HISS gives ZrPd5Ga [P4/mmm] (-2% uniaxial strain along [001]) a calculated band-gap energy of 0.00 eV.
DFT (PBEsol) gives intermetallic SrZn4Sn [F-43m] a calculated band-gap energy of 0.00 eV.
hybrid DFT (HSE06) predicts that CaMgTi4O10 [Amm2] has a calculated band-gap energy of 4.66 eV.
HSE06+D3(BJ) gives 3R-molybdenum(IV) selenide a calculated band-gap energy of 1.14 eV. As measured, MoSe2 (3-layer polytype, R3m) has an optical gap of 1.51 eV (nanostructure, 2 layers, photoluminescence).
HSE06@PBE gives Ta2O5 (tantalum(V) oxide) [Pbam] (+2% axial strain along [100] at fixed cross-section) a calculated band-gap energy of 4.87 eV. Experiment gives Ta2O5 (phase not stated) a band gap of 4.0 eV (n-type).
DFT (r2SCAN) predicts that Ga2Al2NAs3 [P-4m2] (ε_biax = +0.75% in the (001) plane) has a calculated band-gap energy of 0.88 eV.
DFT (r2SCAN) predicts that Zr4N2O5 [I4cm] (ε_biax = -1% in the (110) plane) has a calculated band-gap energy of 2.74 eV.
SOGGA11-X gives Al2TeSe [P63mc] a calculated band-gap energy of 3.40 eV.
hybrid DFT (HSE06) gives CsCl-type rhodium aluminide (ε_biax = +1% in the (110) plane) a calculated band-gap energy of 0.00 eV.
GW (G0W0@r2SCAN) predicts that Ga2TeS [R3m] (-3% uniaxial strain along [1-100]) has a calculated band-gap energy of 1.56 eV.
r2SCAN+D3(BJ) gives the hafnium zirconium niobium sulfide Hf2ZrNbS8 [P3m1] (P = 4 GPa) a calculated band-gap energy of 0.00 eV.
hybrid DFT (HSE06) predicts that LuSbO3 [R3m] has a calculated band-gap energy of 4.76 eV.